At the r²SCAN level, intermetallic Ag8In3 in P21/m shows a formation energy of -0.1 eV/atom.
Experimentally, Bi2Pb3S6 (Cmcm) has a volume of 25.89 Å³/atom (diffraction). According to r2SCAN+rVV10, xilingolite (Bi2Pb3S6) has a volume of 26 Å³/atom.
At the r²SCAN level, intermetallic TiMoRe2 in Fm-3m shows a shear modulus of 147 GPa and a Young's modulus of 377 GPa.
According to HSE06, as a correction to r2SCAN+rVV10, a (001) slab of Li2TcF6 (lithium technetium fluoride) in P42/mnm (remark: edges about 1.5 eV deeper on a face of like energy) has an ionisation energy by HSE06 of 7.77 eV and an electron affinity by HSE06 at the most stable face of 3.41 eV.
According to r²SCAN, monoclinic dilithium carbonate has a depth of the self-trapped hole's level of 2.66 eV and a hole self-trapping energy of 1.13 eV.
At the r2SCAN+rVV10 level, the (310) surface of Sc3SbTe2 in Cmcm shows a work function of 4.1 eV.
According to r²SCAN, intermetallic Cu5Au4Al(110) in P4/m has a surface energy of 1.4 J/m2.
At the r²SCAN level, intermetallic MgNb2Al4 in I4/mmm shows a shear modulus of 49 GPa and a Young's modulus of 127 GPa.
In experiments on SrSiN2 (P21/c), the band gap is 4.2 eV (powder, diffuse reflectance). According to evGW0, SrSiN2 in P21/c has a calculated band gap of 4.8 eV.
At the r²SCAN level, intermetallic La31V in P4/mmm shows a bulk modulus of 19 GPa.
At the derived from HSE06, and from the study of self-trapping (r2SCAN+rVV10, with the carrier's self-interaction removed), with any spin-orbit correction level, Li7NbO6 (lithium niobium oxide) in P1 shows a calculated band gap, with any spin-orbit shift, less the depth of the self-trapped hole's level of 2.86 eV.
According to r²SCAN, Pt3GaB (platinum gallium boride) in R32 has a bulk modulus of 187 GPa.